{"formula": "Se2Zr", "case": "nanosheet", "xc": "PBEsol", "electron affinity (EA) [eV]": 5.6}
{"formula": "O2W", "sg": "P63/mmc", "case": "nanosheet, 1-layer-thick film", "xc": "PBE0@PBE", "VBM depth below vacuum [eV]": 7.1}
{"formula": "Al2As3Ga2P", "sg": "R3m", "xc": "LDA", "cell parameter a [Å]": 3.933, "c lattice constant [Å]": 38.58, "ρ [g/cm3]": 4.330, "⟨d_NN⟩ [Å]": 2.393, "smallest interatomic separation [Å]": 2.336}
{"formula": "InLiO", "sg": "P4/mmm", "xc": "MACE-MPA-0 (machine-learned potential)", "atomic volume [Å³ per atom]": 14}
{"formula": "Al2AsBi", "sg": "P3m1", "case": "(11-20) surface, 10.7 Å film", "xc": "LAK", "VBM depth below vacuum [eV]": 4.6}
{"formula": "MgTe", "sg": "F-43m", "xc": "RPBE", "calculated band gap [eV]": 2.4, "measured": "band gap 3.6 eV"}
{"formula": "CdSe2Zn", "sg": "P3m1", "case": "(11-20) surface plane, 6.3 Å slab", "xc": "GLLB-SC", "calculated band gap [eV]": 3.4, "measured": "bulk CdSe2Zn (alloy, F-43m): band gap 2.1 eV (experimental value quoted from Adachi's 2009 compilation)"}
{"formula": "InGaSe2", "sg": "R3m", "case": "sheet, 2 layers", "xc": "revPBE+D3(BJ)", "remark": "doubtful", "VBM depth below vacuum [eV]": 5.2}
{"formula": "C2ScTa", "sg": "R-3m", "case": "(11-20) surface plane, 6.3 Å slab", "xc": "PBEsol", "⟨d_NN⟩ [Å]": 2.093, "extent of the slab's atomic coordinates along the surface normal [Å]": 4.706, "smallest interatomic separation [Å]": 2.029}
{"formula": "tetragonal FOY", "case": "(100) surface plane, 5.7 Å slab", "xc": "LDA", "electron affinity (EA) [eV]": 1.6}
{"formula": "SeSn3Te2", "sg": "P-3m1", "case": "neutral native tellurium interstitial, pure-element reservoirs, 24-atom supercell", "xc": "PET-MAD-S 1.6 (machine-learned potential)", "energy of formation [eV]": 2.2}
{"formula": "O3ScY", "sg": "R32", "xc": "PBEsol", "E_form [eV atom⁻¹]": -3.6}
{"formula": "stannite-type CdCu2S4Sn", "case": "neutral copper vacancy, pure-element reservoirs, 32-atom supercell", "xc": "TPSS", "remark": "doubtful: it includes the strain energy of another functional's geometry", "energy of formation [eV]": 0.4}
{"formula": "Al5Ta3", "sg": "P4/mmm", "case": "neutral tantalum vacancy (site 1 of 3), 32-atom supercell, Ta-rich conditions", "xc": "optB88-vdW", "remark": "doubtful: it includes the strain energy of another functional's geometry", "energy of formation [eV]": 1.8}
{"formula": "rutile O2Ti", "sg": "P42/mnm", "case": "(001) surface plane, 4.5 Å slab", "xc": "PBEsol", "remark": "doubtful: it includes the strain energy of another functional's geometry", "surface energy γ [J/m²]": 2.1, "measured": "O2Ti (rutile, P42/mnm): mean surface energy 2.2 J/m² (anhydrous surface)"}
{"formula": "Al2GaIn3Se6", "case": "nanosheet", "xc": "r²SCAN", "remark": "doubtful: the cell and its end members may not have kept one structure", "mixing energy relative to isostructural InGaSe2 and InAlSe2 sheets [meV atom⁻¹]": -3.457}
{"formula": "In3Ni2", "sg": "P-3m1", "case": "(0001) surface plane, 10.7 Å slab", "xc": "r2SCAN+SOC", "remark": "doubtful: it includes the strain energy of another functional's geometry", "surface energy γ [J/m²]": 1.2}
{"formula": "O4TaV", "sg": "Pmn21", "xc": "PBE", "E_form [eV atom⁻¹]": -2.6}
{"formula": "InNPSc", "sg": "R3m", "case": "neutral phosphorus vacancy, 28-atom simulation cell", "xc": "HSEsol", "calculated largest gap near E_F [eV]": 0.943, "calculated HOMO-LUMO gap [eV]": 0.082, "M_tot per cell [μ_B]": 0.994, "maximum local spin moment [μ_B]": 0.361}
{"formula": "N3NbZr2", "sg": "Immm", "case": "(010) surface plane, 6.8 Å slab", "xc": "PBEsol", "E_vac − E_F [eV]": 2.7}
{"formula": "thortveitite (O7Sc2Si2)", "sg": "C2/m", "case": "substitutional tin on the scandium site, on 1 of 10 sublattice sites", "xc": "MACE-MPA-0 (machine-learned potential)", "energy of substitution [eV]": 5.8}
{"formula": "CoO4Rh2", "sg": "Fd-3m", "xc": "PBEsol", "E_form [eV atom⁻¹]": -0.7}
{"formula": "In2SeTe", "sg": "Cm", "case": "nanosheet, layer count 2", "xc": "r2SCAN+rVV10", "electron affinity (EA) [eV]": 4.2}
{"formula": "LiNa2O6Rh3", "sg": "C2/m", "case": "neutral rhodium-on-sodium antisite defect, 36-atom simulation cell", "xc": "r²SCAN", "M_tot per cell [μ_B]": 2, "maximum local spin moment [μ_B]": 1.373}